| compound | symmetry | case | method | remark | result | measured |
|---|---|---|---|---|---|---|
| monoclinic Hf2MnS4 | C2/m | - | SevenNet-l3i5 (machine-learned potential) | - | V/N 18.7 Å³/atom | - |
| orthorhombic aluminum arsenate | C2221 | - | DFT-HSE06 | - | electron effective mass 0.53 m0 | - |
| orthorhombic HfZr7 | Immm | - | OFR2 | - | DOS near EF (about ±0.2 eV) 1.053 states/eV per atom | - |
| AgGa3AsPSe2 | P2 | Pmm2 order | DFT-HSE06 | - | V/N 23.3 Å³/atom | - |
| tetragonal Ti4Mo3 | I4/mmm | - | DFT-r2SCAN | - | V/N 16.3 Å³/atom | - |
| Nb3Mo13 | Amm2 | - | DFT-HSE06 | - | DOS near EF (about ±0.4 eV) 0.436 states/eV per atom | - |
| hexagonal Nb4InSnC2 | P-6m2 | - | DFT-HSE06 | - | B0 175 GPa | - |
| trigonal TaMo2O8 | P-3m1 | - | mTASK | - | DOS near EF (about ±0.4 eV) 0.281 states/eV per atom | - |
| tetragonal In2Al3As4Bi | I-4m2 | - | PET-MAD-S 1.6 (machine-learned potential) | - | V/N 26.8 Å³/atom | - |
| Ti7FeN2 | Fm-3m | - | DFT-HSE06 | not the ground state | calculated band gap 0.00 eV | - |
| rhombohedral AsSnPS6 | R3 | - | DFT-r2SCAN | - | V/N 20.7 Å³/atom | - |
| orthorhombic Sr3Cu2O5 | Immm | - | MACE-MPA-0 (machine-learned potential) | - | softest optical mode frequency at q = 0 (negative if unstable) 79.92 cm^-1 | - |
| orthorhombic Nb11Ta | Cmmm | at 3 GPa | r²SCAN+D3(BJ)-ATM | - | V/N 17.6 Å³/atom | - |
| WMoS4 | P-6m2 | P-6m2 order with 50% unlike pairs | rev-vdW-DF2 | - | formation energy from the elements -1.00 eV per atom | - |
| orthorhombic Li7Cu | Pmmm | - | PET-OMat-S (machine-learned potential) | doubtful: it relaxed to a cell whose proportions differ from the given one's by over 8%; without LO-TO splitting | ω_max(Γ) 381 cm^-1 | - |
| monoclinic silver indium telluride | P21 | - | DFT (LDA) | - | total energy with respect to the Pna21-ordered phase 30.07 meV per atom | - |
| tetragonal Nb2Ru | I4/mmm | - | SCAN+rVV10 | - | R at 589 nm 58.27 %; RI at 589 nm 4.431; extinction coefficient k at 589 nm 3.602; RI at 193 nm 1.070; extinction coefficient k at 193 nm 3.015 | - |
| cubic FeRu2Ga | Fm-3m | at 6 GPa | BLYP | - | DOS near EF (about ±0.2 eV) 0.780 states/eV per atom; mean Fermi speed 3.092 10⁵ m/s; electron spin polarization in an energy window around EF 66.90 %; largest on-site spin moment 2.722 μ_B | - |
| Fe2Al3 | P-3m1 | - | DFT-r2SCAN | not the ground state | calculated band gap 0.00 eV | - |
| O1-NiO2 | P-3m1 | - | r²SCAN+rVV10 | doubtful | harmonic mean of the directional hole effective masses 3.358 m0 | - |
| trigonal Ca6SO2I6 | P-31m | - | vdW-DF-cx | - | electron effective mass 0.70 m0 | - |
| orthorhombic Hf2Ga3Si | Fddd | - | DFT-r2SCAN | - | DOS near EF (about ±0.4 eV) 0.594 states/eV per atom | - |
| Ge13Sn3 | R3m | - | DFT-r2SCAN | - | DOS near EF (about ±0.4 eV) 0.045 states/eV per atom | - |
| hexagonal PuIn2 | P6/mmm | - | r²SCAN+SOC | not the ground state | DOS near EF (about ±0.2 eV) 1.199 states/eV per atom; largest on-site spin moment 5.319 μ_B; magnitude of the largest atomic orbital magnetic moment 1.396 μ_B | - |
| Fe2CoPt2Ni | P4mm | - | PBEsol+DMFT | - | largest long-lived d-shell local moment in the paramagnetic state 2.617 μ_B; largest instantaneous d-electron local moment 2.838 μ_B | - |
| orthorhombic copper(I) dicyanamide | Cmcm | - | rev-vdW-DF2 | - | calculated direct band gap 2.359 eV | - |
| MnFe8Ni3 | Pmmm | - | SevenNet-0 (machine-learned potential) | - | formation energy from the elements -0.01 eV per atom | - |
| tetragonal KGaSiS4 | I-4 | - | DFT-HSE06 | - | V/N 25.2 Å³/atom | - |
| orthorhombic BaSrRhH5 | Imm2 | -2.4% uniaxial strain along [100] | vdW-DF-cx | - | V/N 14.4 Å³/atom | - |
| beta-CuCNS | P63mc | -4.5% uniaxial strain along [11-20] | DFT (LDA) | - | calculated direct band gap 2.357 eV | CuCNS (rhombohedral beta-CuCNS, R3m): smallest direct gap 3.84 eV (film, UV-vis absorption) |
| 3R-molybdenum diselenide | R3m | - | vdW-DF-cx | - | electron effective mass 0.61 m0 | MoSe2 (P63/mmc): electron mass 0.8 m_e (monolayer) |
| rhombohedral Li7BiO6 | R3 | - | rVV10 | - | electron effective mass 0.72 m0 | - |